Computed values

When Ti2Ta5 [I4/mmm] is calculated with r²SCAN, the lattice constant a is 3.314 Å, the lattice constant c is 22.77 Å, the density is 13.29 g/cm³, the mean distance to the nearest neighbour is 2.836 Å, the shortest distance from Ti to its first shell of neighbours is 2.824 Å and the longest distance from Ti to its first shell of neighbours is 3.314 Å.

We ran GGA-PBEsol on In4Pb [P-3m1] and found that its lattice constant a is 3.377 Å, its lattice constant c is 13.50 Å, its density is 8.302 g/cm³ and its mean distance to the nearest neighbour is 3.294 Å.

We ran HSE on ordered Ba0.5Ca0.5TiO3 [Pmm2] (+2.4% biaxial strain in the (100) plane) and found that its lattice constant a is 3.824 Å, its lattice constant b is 5.705 Å, its lattice constant c is 5.766 Å, its density is 4.873 g/cm³, its mean distance to the nearest neighbour is 1.995 Å and its shortest distance from Ca to its first shell of neighbours is 2.359 Å.

We ran GGA-PBEsol on CuW2Ta [Fm-3m] and found that its lattice constant a is 6.249 Å, its density is 16.66 g/cm³ and its mean distance to the nearest neighbour is 2.706 Å.

We ran HSE on Cu2MgF8 [I422] and found that its lattice constant a is 5.210 Å, its lattice constant c is 9.540 Å, its density is 3.891 g/cm³ and its mean distance to the nearest neighbour is 1.796 Å.

When Pt2WSe3Te3 [Cm] (at 4 GPa) is calculated with r²SCAN+rVV10, the lattice constant a is 19.87 Å, the lattice constant b is 3.689 Å, the lattice constant c is 5.429 Å, the density is 9.960 g/cm³ and the mean distance to the nearest neighbour is 2.558 Å.

When NiSbSn [R-3m] (-0.5% biaxial strain in the (0001) plane) is calculated with r²SCAN, the lattice constant a is 4.499 Å, the lattice constant c is 21.37 Å, the density is 7.957 g/cm³, the mean distance to the nearest neighbour is 2.688 Å, the shortest distance from Sn to its first shell of neighbours is 2.671 Å and the longest distance from Sn to its first shell of neighbours is 3.133 Å.

When barium tetratitanate (BaTi4O9) [Pmmn] is calculated with r²SCAN, the lattice constant a is 3.795 Å, the lattice constant b is 14.60 Å, the lattice constant c is 6.321 Å, the density is 4.485 g/cm³ and the mean distance to the nearest neighbour is 1.934 Å. Experiment gives BaTi4O9 (Pmmn) a = 3.797, b = 14.532, c = 6.294 Å (X-ray powder diffraction, on the paper's own axes) and a density of 4.6 g/cm³ (pycnometric).

When nickel digermanide (NiGe2) [C2/m] (+1.5% uniaxial strain along [100]) is calculated with r²SCAN, the lattice constant a is 8.428 Å, the lattice constant b is 3.642 Å, the lattice constant c is 6.962 Å, the density is 7.490 g/cm³, the mean distance to the nearest neighbour is 2.438 Å and the shortest distance from Ni to its first shell of neighbours is 2.407 Å.

When GaMnGe [P4/nmm] (spins alternating (001) planes) is calculated with r²SCAN, the lattice constant a is 3.985 Å, the lattice constant c is 5.921 Å, the density is 6.969 g/cm³ and the mean distance to the nearest neighbour is 2.525 Å. When GaMnGe (Cu2Sb type, P4/nmm) is measured, a = 3.963, c = 5.895 Å.

When ZnV4C2As [P-6m2] (-1.5% uniaxial strain along [11-20]) is calculated with r²SCAN, the lattice constant a is 3.005 Å, the lattice constant c is 12.12 Å, the density is 6.504 g/cm³, the mean distance to the nearest neighbour is 2.166 Å, the shortest distance from Zn to its first shell of neighbours is 2.735 Å and the longest distance from Zn to its first shell of neighbours is 3.005 Å.

When Mn2Fe3Zn4 [P-3m1] (at 12 GPa) is calculated with r²SCAN, the lattice constant a is 4.071 Å, the lattice constant c is 7.445 Å, the density is 8.374 g/cm³, the mean distance to the nearest neighbour is 2.441 Å and the mean distance from the Zn site to its 14 nearest neighbours is 2.655 Å.

When PtCu [C2] is calculated with r²SCAN, the lattice constant a is 9.338 Å, the lattice constant b is 5.384 Å, the lattice constant c is 4.602 Å, the density is 15.76 g/cm³, the mean distance to the nearest neighbour is 2.632 Å and the β of the conventional cell is 109.6 °. In experiments on PtCu (hongshiite, R-3m), the density is 15.75 g/cm³.

We ran r²SCAN on Al3B4N6As [R3m] and found that its lattice constant a is 2.929 Å, its lattice constant c is 50.73 Å, its density is 3.743 g/cm³, its mean distance to the nearest neighbour is 1.659 Å and its shortest distance from As to its first shell of neighbours is 1.937 Å.

We ran r²SCAN on SrRuO3 [Pnma] and found that its lattice constant a is 5.527 Å, its lattice constant b is 7.851 Å, its lattice constant c is 5.567 Å, its density is 6.508 g/cm³, its mean distance to the nearest neighbour is 2.086 Å and its shortest distance from O to its first shell of neighbours is 1.986 Å. In experiments on SrRuO3 (Pnma), a = 5.567, b = 5.53, c = 7.845 Å (orthorhombic perovskite (GdFeO3 type), 300 K, Pbnm setting, x-ray and neutron diffraction, on the paper's own axes) and the density is 6518 kg/m³ (orthorhombic perovskite).

When IrCoW2 [Pmma] is calculated with r²SCAN, the lattice constant a is 4.394 Å, the lattice constant b is 10.79 Å, the lattice constant c is 4.726 Å, the density is 18.35 g/cm³, the mean distance to the nearest neighbour is 2.630 Å and the shortest distance from Co to its first shell of neighbours is 2.578 Å.

We ran r²SCAN+D3(BJ) on CuBiSeTe [R-3m] and found that its lattice constant a is 4.212 Å, its lattice constant c is 41.47 Å, its density is 7.491 g/cm³ and its mean distance to the nearest neighbour is 2.716 Å.

When copper(II) bromide (CuBr2) [C2/m] is calculated with rev-vdW-DF2, the lattice constant a is 7.218 Å, the lattice constant b is 3.490 Å, the lattice constant c is 6.777 Å, the density is 4.970 g/cm³, the mean distance to the nearest neighbour is 2.426 Å and the β of the conventional cell is 119.0 °. Experimentally, CuBr2 (C2/m) has a = 7.2, b = 3.5, c = 7 Å (monoclinic layered, quasi-1D chains, 298 K, powder XRD, on the paper's own axes) and a density of 4.71 g/cm³ (293 K).

When GeSi2 [P-3m1] (-2.4% biaxial strain in the (0001) plane) is calculated with HSE, the lattice constant a is 3.788 Å, the lattice constant c is 19.39 Å, the density is 3.552 g/cm³, the mean distance to the nearest neighbour is 2.343 Å, the shortest distance from Ge to its first shell of neighbours is 2.348 Å and the longest distance from Ge to its first shell of neighbours is 2.449 Å.

We ran r²SCAN on Al4In2CdLa [P4/mmm] (+3% uniaxial strain along [110]) and found that its lattice constant a is 4.831 Å, its lattice constant c is 8.033 Å, its density is 5.222 g/cm³, its mean distance to the nearest neighbour is 2.833 Å, its shortest distance from La to its first shell of neighbours is 3.593 Å and its longest distance from La to its first shell of neighbours is 4.017 Å.

We ran HSE on hexagonal SrNiO3 [P63/mmc] (+3% uniaxial strain along [1-100]) and found that its lattice constant a is 5.495 Å, its lattice constant c is 4.723 Å, its density is 5.329 g/cm³, its mean distance to the nearest neighbour is 2.013 Å, its shortest distance from Sr to its first shell of neighbours is 2.674 Å and its longest distance from Sr to its first shell of neighbours is 2.963 Å. As measured, unstrained SrNiO3 (P63/mmc) has a = 5.354, c = 4.856 Å (powder X-ray diffraction).

We ran HSE06+D3 on nitrogen (N) [C2/c] (at 6 GPa) and found that its lattice constant a is 5.476 Å, its lattice constant b is 3.451 Å, its lattice constant c is 6.265 Å, its density is 1.683 g/cm³, its mean distance to the nearest neighbour is 1.100 Å and its shortest distance from N to its first shell of neighbours is 1.100 Å. In the lab, N2 (solid, Pa-3) at ambient pressure shows a density of 1.026 g/cm³ (solid, low temperature).

We ran GGA-PBEsol on Ni3Pd3Fe2 [Pmmm] and found that its lattice constant a is 3.637 Å, its lattice constant b is 3.709 Å, its lattice constant c is 7.342 Å, its density is 10.18 g/cm³ and its mean distance to the nearest neighbour is 2.549 Å.

We ran GGA-PBEsol on PdNiCo2 [P4/nmm] and found that its lattice constant a is 2.556 Å, its lattice constant c is 14.12 Å, its density is 10.19 g/cm³ and its mean distance to the nearest neighbour is 2.461 Å.